First-principles data

formula; space group; system; expt.; functional; volume [A^3/atom]
RbBF4; P213; no spin; RbBF4 (Pnma): volume 15.61 Å³/atom (diffraction); r2SCAN meta-GGA; 16.9
Ag4PbSeI4; P3m1; -; -; r2SCAN meta-GGA; 33.3
Ca3Cd2; P4/mbm; -; -; r2SCAN meta-GGA; 31.8
Nb4CoBe; F-43m; -; -; r2SCAN meta-GGA; 15.5
CaGaSnH; P3m1; -; volume 20.68 Å³/atom (diffraction); r2SCAN+rVV10; 20.0
KBiTe2; I41/amd; -; -; rev-vdW-DF2; 35.9
NaGaTeSe; Cc; -; -; r2SCAN+rVV10; 28.7
Pd2InTe; Fm-3m; -; -; r2SCAN+rVV10; 18.9
LaZrZn2; P4/mmm; -; -; r2SCAN meta-GGA; 21.9
BP5; Amm2; -; -; r2SCAN meta-GGA; 17.4
Sc2ZrB4H2; R-3m; -; -; r2SCAN meta-GGA; 9.7
KIBr2Cl2; Ima2; -; -; r2SCAN+rVV10; 33.2
MnPtAs4; P2/m; -; -; r2SCAN meta-GGA; 18.7
orthorhombic strontium stannate; Pnma; -; volume 13.13 Å³/atom (diffraction); r2SCAN+rVV10; 13.1
germanium dioxide; P42/nmc; -; GeO2 (P42/mnm): volume 9.23 Å³/atom (diffraction); r2SCAN+rVV10; 10.7
KLiCdTe2; P3m1; -; -; r2SCAN+rVV10; 31.4
TiGePo; P4/nmm; -; -; rev-vdW-DF2; 22.4
Sr3O(O2)2; Immm; -; -; r2SCAN meta-GGA; 15.1
Rb2BiH; Pnma; -; -; r2SCAN meta-GGA; 38.9
Tc2PdAl2; I4/mmm; -; -; DFT (PBE); 14.2
RbI3Cl2; P21/m; -; -; r2SCAN+rVV10; 37.6
Pb2Si5O12; I-4; -; -; r2SCAN meta-GGA; 16.0
Ba2SrHg2; P4/mbm; -; -; r2SCAN meta-GGA; 40.5
Li5S2Cl; Imm2; -; -; r2SCAN meta-GGA; 16.4